Mo2NbW5 (Cmmm) was studied in r2SCAN, where its volume equals 16.1 Å³ per atom.
Within MACE-MPA-0 (machine-learned potential), rhombohedral thallium manganese tin fluoride Tl$_4$MnSnF$_{12}$ (R$\bar{3}$m) (-0.5% biaxial strain in the (0001) plane) is found to have a volume of 19.7 Å³ per atom.
trigonal Hf$_4$Se$_7$Te (P3m1) was studied in rVV10, where its volume equals 26.4 Å³ per atom.
cubic intermetallic TiTa$_2$Mo (Fm$\bar{3}$m) was studied in PBEsol, where its volume equals 16.6 Å³ per atom.
InGaAlS3 (Cm) was studied in r2SCAN+D3(BJ), where its volume equals 23.2 Å³ per atom.
Within PBEsol, orthorhombic GeSi$_3$Sn (Imm2) is found to have a volume of 23.1 Å³ per atom.
Within r2SCAN+D3(BJ), rhombohedral magnesium mercury selenide Mg$_3$Hg$_4$Se$_7$ (R3m) (R3m order with 29% unlike pairs) is found to have a volume of 27.7 Å³ per atom.
Within r2SCAN, tetragonal intermetallic SrNiGa$_3$ (I4mm) is found to have a volume of 19.1 Å³ per atom.
monoclinic AgH$_4$C$_2$N$_3$S$_2$ (P2$_1$/c) was studied in SevenNet-0+D3(BJ) (machine-learned potential), where its volume equals 12.5 Å³ per atom. Experimentally, it has a volume of 14.31 Å³/atom (diffraction).
Within r2SCAN, trigonal AlIn$_3$PSb$_3$ (P3m1) is found to have a volume of 31.3 Å³ per atom.
cubic Cs$_2$F$_6$NNa (Fm$\bar{3}$m) (at 9 GPa) was studied in r2SCAN+D4+SOC, where its volume equals 13.6 Å³ per atom.
Within PBEsol, cubic francium nickel fluoride Fr$_2$NiF$_6$ (Fm$\bar{3}$m) (+0.75% biaxial strain in the (001) plane) is found to have a volume of 20.4 Å³ per atom.
orthorhombic IrPTe (Pmn2$_1$) was studied in PBEsol, where its volume equals 19.0 Å³ per atom.
orthorhombic cadmium tin zinc oxide CdSnZn$_2$O$_4$ (Pmm2) was studied in r2SCAN, where its volume equals 16.3 Å³ per atom.
Within HSE06, tetragonal lanthanum tantalum oxide LaTaO$_4$ (I4$_1$/a) (at 5 GPa) is found to have a volume of 13.5 Å³ per atom. Experiment gives LaTaO4 (Cmc21) at ambient pressure a volume of 13.63 Å³/atom (diffraction).
Within r2SCAN+rVV10, trigonal CCrMoN (P3m1) is found to have a volume of 9.2 Å³ per atom.